First-principles data

Crystal; Symmetry; Case; Theory; Average volume per atom [Å^3/atom]; experimental value
AgAsCO; P2₁/m; -; rVV10; 21.1; -
Ti₃ScN₄; Cmmm; -; DFT (LDA); 9.4; -
Zr₄S₅Se₃; Cm; -; r2SCAN+D3(BJ)-ATM; 24.0; -
Bi₃Ni₂Fe₂Zr₄Sb; C2; -; DFT (r2SCAN); 19.7; -
La2Zr2O5Te2; I4/mmm; at 12 GPa; r2SCAN+rVV10; 18.4; -
Ir₂CoTa; I4̄m2; -; rMS-RPBEl; 13.9; -
L10 PdMn; -; under uniaxial strain of -2.25% in the [110] direction; hybrid DFT (HSE06); 15.4; unstrained PdMn (P4/mmm): volume 14.84 Å³/atom (diffraction)
Sr4SSe3; P4/mmm; -; DFT-PBEsol; 29.0; -
Ba2CdTeO6; R-3; +2.4% biaxial strain in the (0001) plane; SevenNet-0+D3(BJ) (machine-learned potential); 15.4; -
ZrCaGeO₅; C2/c; biaxially strained by +0.8% in the (001) plane; DFT (r2SCAN); 13.5; -
MgAgAs-type NiLuSb; -; at a pressure of 2 GPa; DFT (r2SCAN); 19.7; NiLuSb (F-43m) at ambient pressure: volume 20.04 Å³/atom (diffraction)
Zn₂CdBeS₄; Cm; -; PET-MAD-S 1.6 (machine-learned potential); 19.5; -